{"compound": "O8 Ti2 V1 Zr1", "space_group": "C222", "method": "DFT (PBE)", "largest spin moment on one atom [μB]": 0.719}
{"compound": "(11-20) B2 N1 P1 surface", "space_group": "R3m", "system": "7.3 Å thick", "method": "DFT (PBE)", "mean distance to the nearest neighbour [Å]": 1.636, "distance between the film's outermost nuclei [Å]": 6.634, "shortest distance between two atoms [Å]": 1.479}
{"compound": "Hf2 N4 Ti1 Zr1", "space_group": "Pmmm", "system": "carbon atom occupying a nitrogen lattice site (C_N) (next to 4 Hf and 2 Ti), dopant: C, 12.5%", "method": "DFT (PBEsol)", "lattice constant a [Å]": 3.154, "lattice constant b [Å]": 4.462, "lattice constant c [Å]": 6.319, "mean distance from the doped site to its 6 nearest neighbours [Å]": 2.184, "change in volume per atom [%]": 1.087}
{"compound": "Cd1 Mg1 Te3 Zn1", "space_group": "P3m1", "system": "neutral cadmium self-interstitial (Cd_i), 24 atoms per supercell, pure elements as reference", "method": "PET-OMAD-S (machine-learned potential)", "defect formation energy [eV]": 1.79}
{"compound": "(0001) In2 S3 surface", "space_group": "R-3c", "system": "5.8 Å thick", "method": "PW91", "electron affinity [eV]": 4.42}
{"compound": "(10-10) In1 Sc2 surface", "space_group": "P63/mmc", "system": "12.9 Å thick", "method": "DFT (PBEsol)", "mean distance to the nearest neighbour [Å]": 2.925, "distance between the film's outermost nuclei [Å]": 11.50, "shortest distance between two atoms [Å]": 2.814}
{"compound": "Bi2 Te3", "space_group": "R-3m", "system": "2D slab, 1 monolayer", "measured": "Bi2 Te3 (R-3m): electron affinity = 5.2 eV", "method": "r2SCAN meta-GGA", "electron affinity [eV]": 4.20}
{"compound": "(0001) Ag1 Li3 surface", "space_group": "P63/mmc", "system": "11.6 Å thick", "method": "RPBE", "remark": "doubtful: it includes the strain energy of another functional's geometry", "surface energy [J/m²]": 0.59}
{"compound": "Ti2RuNiSi2", "space_group": "R-3m", "system": "neutral Ru-on-Si antisite, 24-atom cell", "method": "DFT-LDA", "density of states within about 0.4 eV of the Fermi level [states/eV per atom]": 0.573}
{"compound": "Au1 Pt1", "space_group": "P-6m2", "method": "r2SCAN meta-GGA", "energy of formation [eV per atom]": 0.04}
{"compound": "kotulskite (PdTe)", "space_group": "P63/mmc", "system": "(11-20) face, 4.2 Å thick", "method": "DFT-LDA", "remark": "doubtful: it includes the strain energy of another functional's geometry", "surface energy [J/m²]": 0.70}
{"compound": "(11-20) ordered AlP0.5As0.5 surface", "space_group": "R3m", "system": "7.9 Å thick", "method": "revPBE", "remark": "doubtful: it includes the strain energy of another functional's geometry", "surface energy [J/m²]": 0.68}
{"compound": "(100) rutile GeO2 surface", "system": "8.8 Å thick", "measured": "bulk GeO2 (rutile, P42/mnm): band gap = 4.6 eV (single crystal, spectroscopic ellipsometry)", "method": "DFT-LDA", "theoretical smallest direct gap [eV]": 2.294}
{"compound": "Br2 Cl3 I1 Pb2 Rb2", "space_group": "Pmm2", "method": "r2SCAN meta-GGA", "mean electron mass [electron masses]": 0.25}
{"compound": "Hg2 O4 Si1", "space_group": "Fddd", "method": "PBE+D3(BJ)", "volume [Å³ per atom]": 14.6}
{"compound": "(11-20) ordered Ga0.5Al0.5P surface", "space_group": "P3m1", "system": "7.7 Å thick", "method": "rSCAN", "electron affinity [eV]": 3.89}
{"compound": "(010) As1 S1 Zn1 surface", "space_group": "Pnma", "system": "7.4 Å thick", "method": "DFT-LDA", "ionization potential [eV]": 4.79}
{"compound": "Fe1 Ni1", "space_group": "C2/m", "measured": "Fe1 Ni1 (alloy, Fm-3m): saturation moment per atom = 1.64 μB (magnetic induction)", "method": "DFT (PBE)", "net moment [μB per atom]": 1.64}
{"compound": "(010) ordered Sn0.5Si0.5O2 surface", "space_group": "Cmmm", "system": "12.9 Å thick", "method": "DFT (PBE)", "electron affinity [eV]": 5.68}
{"compound": "Cd2 S7 Se1 Zn6", "space_group": "P3m1", "system": "neutral zinc-site vacancy (V_Zn) (site 3 of 6), supercell of 48 atoms", "method": "PW91", "theoretical widest gap near the Fermi level [eV]": 1.307, "theoretical gap between filled and empty levels [eV]": 0.000}
{"compound": "Mo2 S5 Se3 W2", "space_group": "Cm", "system": "2D slab, 2 monolayers", "method": "r2SCAN+D3(BJ)", "cleavage energy [J/m²]": 0.46}
{"compound": "As4 Fe1", "space_group": "C2/c", "method": "DFT (PBEsol)", "shortest distance between two atoms [Å]": 2.297}
{"compound": "PtS", "space_group": "P42/mmc", "measured": "formation enthalpy = -81.6 kJ/mol (cooperite)", "method": "LAK", "remark": "doubtful: it includes the strain energy of another functional's geometry", "energy of formation [eV per atom]": -0.67}
{"compound": "(100) C54-TiSi2 surface", "system": "3.6 Å thick", "method": "DFT-LDA", "mean distance to the nearest neighbour [Å]": 2.430, "distance between the film's outermost nuclei [Å]": 2.196, "shortest distance between two atoms [Å]": 2.416}